Simulation summary

SnSi$_{5}$Ge$_{6}$ (Pm), -0.8% uniaxial strain along [100] by GLLB-SC => hole mass (harmonic mean over directions) 0.149 m_e
Mo$_{2}$PS$_{2}$ (R-3m), at 3 GPa by PBE+D3(BJ) => density of states within about 0.2 eV of the Fermi level 0.648 states/eV per atom
TaGe (P6$_{3}$/mmc) by DFT (PBE) (remark: without LO-TO splitting) => highest zone-center phonon frequency 294 cm-1
Ca$_{2}$AlTaO$_{6}$ (P4/mmm), on the lattice of Pb2AlTaO6 by DFT (PBE) => lowest optical phonon at the zone centre (negative if imaginary) -66.15 cm⁻¹, mean electronic relative permittivity 4.570, long-wavelength refractive index (mean over directions) 2.138, birefringence (extraordinary less ordinary index) -0.035
HfCd2 (Fd-3m) by DFT (PBEsol) => density of states within about 0.2 eV of the Fermi level 1.242 states/eV per atom, shear modulus (Hill average) 50.00 GPa, Young's modulus (Hill average) 129.7 GPa, elastic constant C11 170.2 GPa, elastic constant C12 74.37 GPa, elastic constant C44 51.45 GPa
HfZrO4 (Pc), -1.5% biaxial strain in the (001) plane by DFT (r2SCAN) => lattice constant a 4.968 Å, lattice constant b 5.174 Å, lattice constant c 5.118 Å, density 8.425 g/cm³, mean distance to the nearest neighbour 2.050 Å, shortest distance from O to its first shell of neighbours 2.011 Å
YbSi (Cmcm), +3% biaxial strain in the (100) plane by DFT (PBE) (remark: doubtful) => density of states within about 0.2 eV of the Fermi level 0.396 states/eV per atom, mean Fermi velocity 4.330 10⁵ m/s, energy relative to the unstrained cell 14.21 meV/atom
ordered GeS$_{0.5}$Te$_{0.5}$ (Cm) by DFT (PBE) => volume 25.3 Å³/atom
Mg$_{4}$HfSnO$_{8}$ (P2/m) by DFT (PBE) => volume 11.5 Å³/atom
Mg$_{2}$HgIn$_{2}$Pb (Pm) by MACE-MPA-0 (machine-learned potential) => lowest optical phonon at the zone centre (negative if imaginary) 16.37 cm⁻¹
tetragonal PbTiO3 (P4mm), -3% uniaxial strain along [100] by DFT (PBE) => volume 14.1 Å³/atom; vs experiment: unstrained PbTiO3 (P4mm): volume 12.68 Å³/atom (298 K, diffraction)
SnGeSi$_{2}$O$_{8}$ (Cmmm) by DFT (r2SCAN) => mean electron effective mass 0.33 m_e